According to HSE06, CN6O20Pr10Si6 (#2) (remark: 4f levels left out) has a calculated least direct gap of 4.90 eV.

At the PBE level, BeCs4EuTe4 (#23) shows a calculated least direct gap of 0.44 eV.

At the HSE06 level, Ac3AgHfS7 (P63) shows a calculated least direct gap of 3.24 eV, a density of 6.42 g/cm³ and an energy above competing phases of 28 meV/atom.

At the r2SCAN level, α-manganese(IV) oxide shows a calculated least direct gap of 1.60 eV. When MnO2 (pyrolusite, P42/mnm) is measured, the band gap is 0.25 eV.

At the r2SCAN+U level, F10Fe3Ni2 (#12) shows a calculated least direct gap of 2.46 eV.

According to HSE06, TlFe2S3 (Cmcm) has a calculated least direct gap of 2.28 eV.

According to r2SCAN+U, O7P2V (#4) has a calculated least direct gap of 1.29 eV.

According to r2SCAN+U, vanadium(II) oxide (#160) has a calculated least direct gap of 2.33 eV.

At the HSE06 level, Rb2PtS2 (Immm) shows a calculated least direct gap of 3.06 eV.

According to HSE06, SrCu2Te2 (P-3m1) has a calculated least direct gap of 1.98 eV.

According to HSE06, SrAcAsTe (P4/nmm) has a calculated least direct gap of 0.81 eV.

According to HSE06, Al2B3NO6 (#160) has a calculated least direct gap of 7.81 eV.

At the r2SCAN level, InNa5S4 (#18) shows a calculated least direct gap of 2.54 eV.

According to r2SCAN, CsI4MgNa (#23) has a calculated least direct gap of 4.59 eV.

According to r2SCAN+U+rVV10, ludlockite As10Fe4O22Pb has a calculated least direct gap of 1.97 eV.

At the r2SCANh level, Ba2SmNbO6 (Fm-3m) (remark: 4f levels left out) shows a calculated least direct gap of 4.35 eV.

According to HSE06, Bi2Ge3Te6 (#166) has a calculated least direct gap of 0.98 eV. In the lab, it shows a band gap of 0.24 eV (0 K, intrinsic conductivity against temperature).

According to HSE06, H6IrLa (#166) has a calculated least direct gap of 4.01 eV and a calculated band gap with spin-orbit coupling of 3.32 eV.

At the r2SCANh level, Ba3CdTa2O9 (P-3m1) shows a calculated least direct gap of 5.12 eV, a calculated band gap with spin-orbit coupling of 4.81 eV, a density of 7.89 g/cm³ and an energy above competing phases of -53 meV/atom.

According to r2SCANh, Al2GeP4Zn (#111) has a calculated least direct gap of 1.46 eV, a density of 3.25 g/cm³ and an energy above competing phases of 22 meV/atom.

At the HSE06 level, Br4MoO (#79) shows a calculated least direct gap of 1.21 eV.

At the r2SCAN level, CaH6N3Rb (#15) shows a calculated least direct gap of 2.73 eV.

According to r2SCAN, ClGdMoO4 (#12) has a calculated least direct gap of 3.41 eV.

At the HSE06 level, CsCrO2 (I-4) shows a calculated least direct gap of 0.91 eV.